| Compound | Space group | System | Functional | Remark | Result | observed |
|---|---|---|---|---|---|---|
| CdC6 | P6/mmm | - | DFT-PBE | doubtful: the gap is so narrow that the bands may be crossed or inverted | calculated energy band gap 0.06 eV | - |
| Ru2SrBaO6 | Imm2 | - | SevenNet-0 (machine-learned potential) | - | bulk elastic modulus 143 GPa | - |
| GeSi3C3Sn | P3m1 | (0001) biaxial strain, ε∥ = +3%, ε⊥ = 0 | DFT-PBEsol | - | N(E) within ~0.2 eV of EF 0.124 states/eV per atom; avg. in-plane stress (+ = tension) 8.054 GPa | - |
| Mo2NiCo | P3m1 | - | MACE-MPA-0 (machine-learned potential) | - | mean atomic volume 13.5 Å3/atom | - |
| NaCrO2 | C2/m | - | HSEsol | - | total magnetic moment per atom 0.00 μB/atom | - |
| CsCl-type AgLu | - | - | WC | - | mean atomic volume 21.4 Å3/atom | - |
| Pb3ZnO4 | P4mm | in the ZnSn3O4 lattice | r²SCAN+D3(BJ) | - | calculated minimum direct band gap 1.574 eV | - |
| ZnHgS2 | P3m1 | - | PBE+D3(BJ) | - | electron band mass 0.07 m₀ | - |
| Cs2BiSbO4 | C2 | C2 order with 33% unlike pairs | DFT-r2SCAN | doubtful: it includes the strain energy of another functional's geometry | energy relative to the C2 ordering with 100% unlike pairs 0.667 meV atom⁻¹ | - |
| α-Sn | Fd-3m | - | DFT-PBE | - | Vickers hardness (empirical model) 3.114 GPa; isotropic aggregate VP 3.445 km/s; polycrystalline transverse sound velocity 1.964 km/s; Debye temperature derived from elastic moduli 195.2 K | Debye temperature = 210 K (gray); Sn (bct, I41/amd): Vickers hardness = 5 kgf/mm² (annealed); Sn (phase not stated): longitudinal speed of sound = 3.32 km/s (plate (bulk) velocity); Sn (β-Sn (white), I41/amd): transverse speed of sound = 1650 m/s, or 1.65 km/s (293 K) |
| perovskite CrYO3 | - | FM | AM05 | - | largest atomic spin magnetic moment 2.665 μB | CrYO3 (Pnma): ordered moment = 2.96 μB (for Cr, 4.2 K) |
| PdTe2 | - | sheet, +1% biaxial strain in its plane | DFT-r2SCAN | doubtful | electron band mass 0.53 m₀ | - |
| NbTa6C7 | R-3m | pressure: 12 GPa | DFT-r2SCAN | - | N(E) within ~0.4 eV of EF 0.294 states/eV per atom | - |
| Ni2RuScO6 | R3 | in the ScRuFe2O6 lattice | DFT-PBE | - | nearest-neighbor distance averaged over all atoms 2.004 Å | - |
| AuPtCs2O6 | Fm-3m | - | DFT-PBEsol | - | N(E) within ~0.2 eV of EF 1.222 states/eV per atom | - |
| CdZnSeTe | P3m1 | -1.5% uniaxial strain along [1-100] | DFT-PBE | - | average Poisson strain 0.456 % | - |
| ZrSi2O6 | C2 | - | DFT-PBE | - | unit-cell edge length a 9.982 Å; b lattice parameter 5.003 Å; cell parameter along the c axis 5.898 Å; theoretical density 2.746 g cm⁻³; nearest-neighbor distance averaged over all atoms 1.669 Å; β (conventional cell) 91.84 ° | - |
| LuInO3 | R32 | - | DFT-PBEsol | - | electron band mass 0.26 m₀ | - |
| MoWCr2N4 | P3m1 | ε_biax = +0.8% in the (0001) plane | PET-OMAD-S (machine-learned potential) | - | mean atomic volume 9.0 Å3/atom | - |
| Nb2AlC MAX phase | P63/mmc | - | DFT-r2SCAN | - | N(E) within ~0.2 eV of EF 0.368 states/eV per atom | - |
| ZnSnO2 | P4mm | - | r²SCAN+rVV10 | doubtful | electron band mass 0.54 m₀ | - |
| HfFe2 | Fd-3m | spins ferromagnetic | DFT-PBEsol | - | mean atomic volume 13.5 Å3/atom | - |
| CuC6 | P6/mmm | - | DFT-PBEsol | - | unit-cell edge length a 4.322 Å; theoretical density 3.640 g cm⁻³; nearest-neighbor distance averaged over all atoms 1.562 Å | - |
| AuRbO2 | Cmcm | in the CsAuO2 lattice | HSE06@PBE | - | calculated minimum direct band gap 3.779 eV | - |
| CaSiO3 | R-3c | - | rSCAN | - | mean atomic volume 9.1 Å3/atom | CaSiO3 (P-1): volume = 13.36 Å³/atom (diffraction) |
| ZrTi2Ba3O9 | Cmmm | - | DFT-PBE | doubtful | hole effective mass (harmonic mean over directions) 1.398 m₀ | - |
| rhombohedral Bi2Se3 | - | - | PBE+D3 | doubtful: the gap is so narrow that the bands may be crossed or inverted | calculated minimum direct band gap 0.128 eV | band gap = 0.3 eV (rhombohedral, single crystal) |
| LuHf2Zr | Pmm2 | - | PET-OMat-S (machine-learned potential) | - | formation energy per atom 0.04 eV/atom | - |
| AlIrRuTi | P4mm | pressure: 9 GPa | optB88-vdW | without LO-TO splitting | top zone-centre optical mode 417 cm-1 | - |
| Cu2CoAl | P3m1 | - | DFT-PBEsol | - | mean atomic volume 11.8 Å3/atom | - |
| Co2ScRbF10 | Pmma | - | PBE+U | - | total magnetic moment per atom 0.00 μB/atom | - |
| AlScN2 | C2/m | ε_biax = +3% in the (001) plane | DFT-PBEsol | - | lowest zone-centre optic mode frequency (negative when imaginary) 94.27 cm-1; one-third of the trace of the high-frequency dielectric tensor 8.211; orientationally averaged refractive index in the long-wavelength limit 2.866 | - |